Simulation summary

Compound, Symmetry, System, Method, Remark, Result, experimental value
TlHgInCl6, P312, "neutral native In interstitial (In(i)), 27 atoms per supercell, pure elements as reference", PBEsol, -, formation enthalpy 0.35 eV, -
TaNbMoCr, F-43m, -, PBEsol, -, N(E) within ~0.2 eV of EF 0.751 states/eV per atom; mean magnitude of the group velocity on the Fermi surface 6.129 10⁵ m/s, -
YbBr2(001) surface, Pbcn, 10.8 Å thick film, HSE06, -, calculated minimum vertical band gap 3.062 eV, -
Ta3NbZn4, I4mm, -, r2SCAN, -, N(E) within ~0.4 eV of EF 0.769 states/eV per atom; mixing energy relative to TaZn and NbZn in the P4/nmm structure 0.558 meV/atom, -
Ge3N4, I4_1/amd, "Bi substitutional on Ge (BiGe) (4-fold site), 1-in-12 replacement", HSE06, doubtful, calculated largest energy gap near the Fermi level 1.075 eV; net spin magnetic moment per cell 0.000 Bohr magnetons; maximum spin magnetic moment on a single atom 0.000 Bohr magnetons, -
Sc2TeSe(11-20) surface, P-6m2, 5.8 Å thick film, HSE06, -, work function Φ 3.12 eV, -
tetragonal CeNbO4, -, -, r2SCAN, -, N(E) within ~0.4 eV of EF 0.730 states/eV per atom; degree of spin polarisation around EF 91.54 %; maximum spin magnetic moment on a single atom 0.895 Bohr magnetons, -
Ag3ScAl2O6, C2/m, -, BEEF-vdW, -, optical transition energy (median) 4.930 eV; mixing energy relative to AgAlO2 and AgScO2 in the R-3m structure 27.06 meV/atom, -
Sr3Ca3As4P2, P-62m, "neutral P vacancy (VP), 36 atoms/cell", PBEsol+D3(BJ), "doubtful: the moment doesn't fit the electron count, so bands are partly filled on this k-mesh", calculated electronic gap between occupied and empty levels 0.000 eV, -
Zr5Sb3, P6_3/mcm, "neutral native Sb interstitial (Sb(i)), 48-atom cell, Sb-rich growth conditions", MACE-MPA-0 (machine-learned potential), -, formation enthalpy -0.80 eV, -
Bi3Te2S, P-3m1, "Nb substitutional on Bi (NbBi) (next to 3 S), 1-in-18 replacement", BEEF-vdW, -, net spin magnetic moment per cell 1.994 Bohr magnetons; maximum spin magnetic moment on a single atom 0.921 Bohr magnetons, -
MgY3Ir2, P4/mmm, "(110) surface, 9.8 Å film", HSE06, -, N(E) within ~0.2 eV of EF 0.588 states/eV per atom, -
HfTi5N4O6, Cm, -, r2SCAN, -, calculated largest energy gap near the Fermi level 1.992 eV; calculated electronic gap between occupied and empty levels 1.992 eV, -
InVSe2, P-6m2, -, PET-OMAD-S (machine-learned potential), -, cell volume per atom 20.8 Å³ per atom, -
CdGa2HfO6, P-3m1, -, HSE06, -, cell volume per atom 11.8 Å³ per atom, -
TiPtSi, Pnma, -, r2SCAN, -, lattice parameter along the a axis 6.352 Å; length of lattice vector b 3.792 Å; unit-cell parameter c 7.346 Å, "a = 6.335, b = 3.801, c = 7.336 Å (powder XRD, on the paper's own axes)"
Ba5Rh2Au, Fmmm, "neutral Rh vacancy (VRh) (site 2 of 2), 32 atoms/cell", r2SCAN, -, average displacement of first-nearest-neighbor atoms away from the defect site 0.109 Å; maximum atomic displacement in the host lattice 0.173 Å, -
La4Bi2AsN2, C2/m, -, PBEsol, -, cell volume per atom 30.0 Å³ per atom, -
Pt2S3Se, Cm, "two-dimensional structure, N = 2 layers", HSE06+D3, -, calculated energy gap 1.55 eV, -
HfTi3C2N2, P4mm, -, HISS, -, N(E) within ~0.2 eV of EF 0.202 states/eV per atom, -
CaLa2Pt2(100) surface, P4/mbm, 11.9 Å thick film, vdW-DF-cx, -, N(E) within ~0.2 eV of EF 0.943 states/eV per atom, -
Zr4PtCu, -, "(100) slab, approximately 10 Å thick, with Ti on the outermost Zr sites", r2SCAN, -, N(E) within ~0.2 eV of EF 1.231 states/eV per atom, -
Ba2VS4, P2_1/m, "neutral S vacancy (Vac(S)) (site 1 of 3), 28 atoms/cell", r2SCAN+D3(BJ)-ATM, -, N(E) within ~0.4 eV of EF 0.277 states/eV per atom; degree of spin polarisation around EF 99.87 %; net spin magnetic moment per cell 6 Bohr magnetons; maximum spin magnetic moment on a single atom 1.683 Bohr magnetons, -
MgHg2ZnS4, P3m1, "Cu substitutional on Hg (CuHg) (site 2 of 2), 1-in-8 replacement", LDA, "doubtful: the moment doesn't fit the electron count, so bands are partly filled on this k-mesh", net spin magnetic moment per cell 0.555 Bohr magnetons; maximum spin magnetic moment on a single atom 0.136 Bohr magnetons, -